Within rVV10, NbMoWReSe8 (Pmm2) (+0.75% biaxial strain in the (010) plane) is found to have a V/N of 21.7 Å³/atom. hexagonal Pd$_2$Pb (P6$_3$/mmc) was studied in PET-OMat-S (machine-learned potential), where its V/N equals 18.6 Å³/atom. Within DFT-r2SCAN, orthorhombic Cu$_2$ZnSiTe$_4$ (Aem2) is found to have a V/N of 26.6 Å³/atom. hexagonal TiNiGe (P$\bar{6}$2m) ((10$\bar{1}$0) biaxial strain, ε = +0.8%) was studied in DFT-r2SCAN, where its V/N equals 13.8 Å³/atom. Within DFT-PBEsol, NpP (P63/mmc) is found to have a V/N of 21.2 Å³/atom. orthorhombic Ni$_3$AgCuGa$_3$ (Pmm2) (pressurized to 4 GPa) was studied in DFT-r2SCAN, where its V/N equals 12.7 Å³/atom. Within rVV10, VPt2S6 (R-3) (spins alternating (0001) planes) is found to have a V/N of 19.0 Å³/atom. Cd2HfZrN4 (Imma) (Imma order with 46% unlike pairs) was studied in PET-OMAD-S (machine-learned potential), where its V/N equals 12.5 Å³/atom. rhombohedral ordered Si$_{0.2}$Ge$_{0.8}$ (R$\bar{3}$m) was studied in GFN1-xTB (tight binding), where its V/N equals 23.8 Å³/atom. Within rev-vdW-DF2, W2Re2S7Se (P3m1) (at 2 GPa) is found to have a V/N of 17.4 Å³/atom. S1 Se1 Te4 Zn6 (Cm) was studied in MACE-MPA-0 (machine-learned potential), where its V/N equals 28.4 Å³/atom. Measurements on W (Pm-3n) find a volume of 16.42 Å³/atom (diffraction). W (Pm-3n) was studied in GFN1-xTB (tight binding), where its V/N equals 17.7 Å³/atom. triclinic ZnInGaSe$_3$Te (P1) (uniaxial [100] strain of +1.2%) was studied in DFT-r2SCAN, where its V/N equals 27.9 Å³/atom. tetragonal Ca$_3$Cu$_2$O$_4$Cl$_2$ (I4/mmm) ((100) biaxial strain, ε = -2%) was studied in DFT-PBEsol, where its V/N equals 13.7 Å³/atom. Within PET-OMat-S (machine-learned potential), Ca4GeTeSe4 (I4/m) is found to have a V/N of 27.1 Å³/atom. cubic Ca$_2$Rh (Fm$\bar{3}$m) was studied in PET-OMat-S (machine-learned potential), where its V/N equals 27.8 Å³/atom.